Simulation summary

crystal; symmetry; system; lab value; method; remark; result
FeScSi; I4/mmm, #139; -; -; MACE-MPA-0 (machine-learned potential); without LO-TO splitting; highest zone-center phonon frequency 338 cm⁻¹
ordered PbSe₀.₅Te₀.₅; R3m, #160; P_Se center, sublattice concentration 1/7; undoped PbSe0.5Te0.5 (alloy, Fm-3m): band gap 0.3 eV (300 K, optical gap); HSE06; -; "computed widest gap near the Fermi level 1.026 eV; computed gap between filled and empty levels 0.000 eV"
BaAgInP2; C2/m; (110) surface, 8.1 Å film; -; BLYP; -; ionization potential 3.17 eV
Ga₇Pt₄Sr₃; P-1, #2; Zn_Pt center (5-fold site), sublattice concentration 1/8; -; PBEsol; -; density of states within about 0.4 eV of the Fermi level 0.430 states/eV per atom
O₄SrW; C2/c, #15; Ca_Sr center, sublattice concentration 1/4; -; r2SCAN; -; "lattice constant a 7.636 Å; lattice constant b 11.79 Å; lattice constant c 5.400 Å; mean distance from the doped site to its 8 nearest neighbours 2.519 Å; change in volume per atom -2.815 %"
ZrTa5Mo6; C2/m; neutral Zr-on-Mo antisite (14-fold site), 24-atom cell; -; r2SCAN; doubtful: the result may have an error that comes from the set-up or the analysis; mean outward shift of the defect site's first shell of neighbours 0.030 Å
FeGeMn(010) surface; Pmmn, #59; t_film = 9.4 Å; -; mBEEF; -; net magnetic moment 2.03 μB per atom
Co₃Ni₂(0001) surface; R-3m, #166; t_film = 10.0 Å; -; r2SCAN; -; net magnetic moment 1.43 μB per atom
Ba₂IrO₆(110) surface; Fm-3m, #225; t_film = 11.4 Å; -; SevenNet-l3i5 (machine-learned potential); -; surface energy 0.28 J/m²
C₆N₆NaPtRb; P312, #149; -; -; LDA; doubtful: it includes the strain energy of another functional's geometry; energy of mixing from Na2PtC6N6 and Rb2PtC6N6 in the P-31m structure 3.326 meV/atom
Ba3PdSn3; P-1; neutral Pd vacancy, 28-atom cell, from the pure elements; -; r2SCAN; doubtful: this method may have relaxed the cell to another structure than the given one; formation energy 1.30 eV
ordered In₀.₄Al₀.₆P₀.₂As₀.₈; I-4m2, #119; neutral In_Al center (next to 4 As), vs. pure elements, 30 atoms/cell; -; LDA; doubtful: it includes the strain energy of another functional's geometry; formation energy 0.52 eV
GaI₄Li; I-4, #82; -; -; HSE06; -; "computed widest gap near the Fermi level 3.722 eV; computed gap between filled and empty levels 3.722 eV"
chalcopyrite CuInSe2; I-42d; Pt substituting for Cu, 1 in 8; -; r2SCAN; -; substitution energy 1.53 eV
C₈Hf₃NbTa₄; Cm, #8; -; -; r2SCAN+D3(BJ)-ATM; -; density of states within about 0.4 eV of the Fermi level 0.268 states/eV per atom
As₄HfPd₄TiZr; Pm, #6; Y_Zr center, sublattice concentration 1/4; -; SG4; doubtful: it includes the strain energy of another functional's geometry; substitution energy -0.10 eV
AgAu₂Pd₆; C2/m, #12; neutral Vac_Au center, 36 atoms per supercell; -; optB88-vdW; -; density of states within about 0.4 eV of the Fermi level 1.278 states/eV per atom
Rh₃Ti₅; P6₃/mcm, #193; -; -; HSE06; -; density of states within about 0.4 eV of the Fermi level 0.838 states/eV per atom
AlCNb₂ MAX phase; P6₃/mmc, #194; Y_Nb center, sublattice concentration 1/16; -; mBEEF; doubtful: it includes the strain energy of another functional's geometry; substitution energy 0.95 eV
AuNb₂Ta₃; Cmmm, #65; -; -; SevenNet-l3i5 (machine-learned potential); -; bulk modulus 188 GPa
Sr2Pd; I4/mcm; (100) surface, 3.7 Å film; -; SCAN+rVV10; doubtful: it includes the strain energy of another functional's geometry; surface energy 0.65 J/m²
Ni3V2O8; Cmce; Ti substituting for V, 1 in 4; -; PBEsol+DMFT; -; "largest lasting moment of a d shell in the paramagnet 1.816 μB; largest instantaneous moment of a d shell 1.873 μB"
barite-type ClO₄Tl(001) surface; -; t_film = 11.2 Å; -; PBEsol; -; electron affinity 2.61 eV
4H(b)-Se₂Ta; -; Sb_Se center (site 2 of 2), sublattice concentration 1/32; -; HSE06+D3(BJ); doubtful: the cells may differ in a second way, such as a distortion that only some of them made, so their differences needn't come from the stated change; substitution energy 2.06 eV
NbW4S10; Cm; sheet, 2 layers; -; r2SCAN+D3(BJ); -; density of states within about 0.2 eV of the Fermi level 0.241 states/eV per atom
I₅In₄Rb; -; (100) slab, ≈11-Å-thick layer, film plane {310} in the underlying cubic frame, outermost In exchanged for Au; -; PBEsol; -; "mean distance to the nearest neighbour 2.970 Å; height between the outermost atoms 9.361 Å; distance from a replaced site to the nearest atom of the rest of the film 2.578 Å"
Na₂ScSe₄Y; P2/m, #10; -; -; AM05; -; formation energy -1.62 eV per atom
Hf3TaS2Te3Se3; Pm; -; -; HSE06+D3(BJ); -; volume 23.9 Å³ per atom
FeLa₂O₆Sc; P-1, #2; -; -; TASK; not the ground state; largest spin moment on one atom 4.225 μB
In6PAs2Sb3; P3m1; C substituting for P, 1 in 4; -; r2SCAN; -; substitution energy 3.49 eV
FS₂SnSr(100) surface; P4/nmm, #129; t_film = 5.8 Å; -; SCAN+rVV10; -; density of states within about 0.2 eV of the Fermi level 0.333 states/eV per atom
CN₄NbTa₄; P3m1, #156; neutral Ta_Nb center, 40 atoms per supercell; -; HSE06; -; density of states within about 0.4 eV of the Fermi level 0.237 states/eV per atom